Simulation summary

## Si0.5Ge0.5(100)-(2×1), with one H on each dimer atom, reacted acetylacetone (enol) (turned into C5H9O2 (with H from the slab, on Si)), coverage 0.82 per nm²
r2SCAN on r2SCAN+rVV10 geometries results
remark: one random arrangement of the alloy; other products may be lower
shift of the vacuum level by the adsorbate (relative to the adsorbate-free surface): 0.06 eV

## CdCl2-type nickel chloride
RPBE//rev-vdW-DF2 results
remark: open d shells are described poorly without a U; only collinear orders in a small cell were searched
net magnetic moment per formula unit: 0.00 μB
largest atomic moment: 1.48 μB
experiment: ordered moment 2.11 μB (for Ni)

## defect-free In-O bonding site near the interface of an a-SiO$_2$ film on a-InGaZnO$_4$ (model 2), 0.4 Å into the amorphous SiO2 from interface 1, total charge 0, reaction: In-O + H2O → In-OH + H-O
HSE06 + transition-state theory with a kT/h prefactor results
remark: one path at one site in one model; the bonds that change differ from those named; an end point may not be fully relaxed; may include a change elsewhere in the stack; not checked against measurements
log10 of the zero-point-corrected reverse rate per second (at 125 °C): 10.7
log10 of the zero-point-corrected reverse rate per second (at 400 °C): 11.8

## perovskite-type CaTiO$_3$ with 2 Y on the Ti sublattice and 1 vacancy on the O sublattice per 8 formula units, lowest arrangement found, stress-free, space group P1, pseudocubic axes a ≤ b ≤ c
PBEsol results
remark: not checked against measurements
lattice constant a: 3.855 Å
lattice constant b: 3.870 Å
lattice constant c: 4.004 Å
volume per formula unit: 59.73 Å³
mean bond angle at the anions that join octahedra: 147.3 degrees
largest deviation of a cell angle from 90°: 0.5 degrees

## gas-phase reaction Ta(nPr)F4 → TaHF4 + propene
ωB97M(2)//PBE0-D3(BJ) results
remark: not checked against measurements
reaction enthalpy at 298 K: 133.9 kJ/mol

## 4H-SiC(0001) surface with each outermost Si atom capped by a single H, reaction Si-H* + MoO2Cl2 → Si-(MoO2Cl2·H)*, 0.98 nm² cell, gas at 10 Pa
transition-state theory on HSE06-D3(BJ)//r2SCAN+rVV10 results
remark: r2SCAN+rVV10 missed its lab check on sticking probabilities; on the hexagonally stacked one of this polytype's two terraces; the product can fall back, so it assumes a further step that takes 1 s
log10 of the net rate per site in s⁻¹, ignoring competing reactions (150 °C): -7.9
log10 of the net rate per site in s⁻¹, ignoring competing reactions (250 °C): -6.5
log10 of the net rate per site in s⁻¹, ignoring competing reactions (350 °C): -5.8
log10 of the net rate per site in s⁻¹, ignoring competing reactions (450 °C): -6.6

## polar orthorhombic (Pca21) ZrO2 with Mg on 3.12% of the cation sites and compensating vacancies on 1.56% of the O sites, (111) film at -3% biaxial strain, one quasi-random Zr31MgO63 cell, uniform polarization reversal with oxygen crossing the cation planes, through Pbcm
HSE06 on r2SCAN+rVV10 geometries results
remark: not checked against measurements
switching barrier: 132.1 meV per formula unit

## GeSi$_3$ (space group P$\bar{4}$m2, #115), interstitial P atom, an ordered alloy
r2SCAN with HSE06 band edges results
remark: a lower state may be missing; a charge may not be stable; such peaks were too low in GaN; this method missed its lab check on levels
emission peak if radiative (electron capture at charge +1): 0.35 eV

## HF adsorption complex on clean Cu(100), coverage 0.99 per nm², intact
r2SCAN+rVV10 results
shortest bond from adsorbate F to surface Cu: 2.55 Å
largest change in F-H bond length on adsorption: 0.017 Å

## substitutional nitrogen (N_O) near the interface in an amorphous HfO$_2$-on-InGaZn$_4$O$_7$ stack, both layers amorphous, 2.7 Å into the amorphous InGaZn4O7 from interface 1
HSE06 results
remark: one site in one model; the glass itself may hold the carrier; includes a wider rearrangement of the stack; this method missed its lab check
transition level above valence band of amorphous InGaZn4O7 (+2/0): 1.83 eV

## CH$_3$F adsorbed on the Al/Co-terminated CoAl(110) surface
optB88-vdW//rev-vdW-DF2 results
remark: the same calculation in rev-vdW-DF2 missed its lab check
adsorption energy (negative if bound): -0.27 eV
formation energy (against CH4(g), HF(g) and H2(g)): 0.81 eV

## B-substituted SiGe (F-43m, 1.56% B occupancy on the Si site, 3.7×10²⁰ cm⁻³), ordered alloy, periodic array of neutral dopants, at the undoped r2SCAN lattice, no spin-orbit coupling
LAK on r2SCAN geometries results
remark: not checked against measurements
dopant scattering potential for holes (rms matrix element times cell volume, between states 0.49 Å⁻¹ apart and 0.26 eV from the band edge): 22 eV Å³

## W_Ir substitutional defect in the outermost plane of the stepped Ir(211) facet
r2SCAN+rVV10 on rescaled rev-vdW-DF2 geometries results
remark: the same calculation in rev-vdW-DF2 missed its lab check on pure metals
substitution energy (W taken from solid W, Ir returned to solid Ir): -0.31 eV
segregation energy (from the like site 4.6 Å deep, negative if this site is favored): 0.77 eV

## amorphous In-Ga-Zn-O (In:Ga:Zn = 1:4:1), Ga atom (bonded to 5 O; 2.73 Å from the defect) at interstitial H (charge +1; as a hydroxyl; nearest metals Ga at 2.5 Å, Ga at 2.5 Å, Ga at 2.7 Å, Ga at 2.7 Å and Ga at 2.8 Å)
r2SCAN results
remark: such values missed their lab check; a learned potential made the glass
quadrupole coupling C_Q of ⁷¹Ga: 11.9 MHz
field-gradient asymmetry η: 0.59

## bilayer MoS$_2$ (0° twist, sliding from AbA BcB to AbA CaC), at -2% biaxial strain, sites lettered from the bottom, anions in capitals
rev-vdW-DF2 results
remark: not checked against measurements; sensitive to the choice of valence shells
energy of a shear domain wall (Frenkel-Kontorova model): 0.997 eV/nm
energy of a tensile domain wall (Frenkel-Kontorova model): 1.603 eV/nm
width of a tensile domain wall (Frenkel-Kontorova model): 6.68 nm

## interstitial Rh in amorphous Ir$_{45}$Ta$_{55}$, relaxed from the largest voids, mean over sites
r2SCAN results
remark: a learned potential made the glass
Bader charge of Rh (at rest): -0.93 e
Bader volume of Rh (at rest): 17.0 Å³
magnetic moment of Rh (at rest): 0.0 μB
distance from Rh to its nearest atom (at rest): 2.49 Å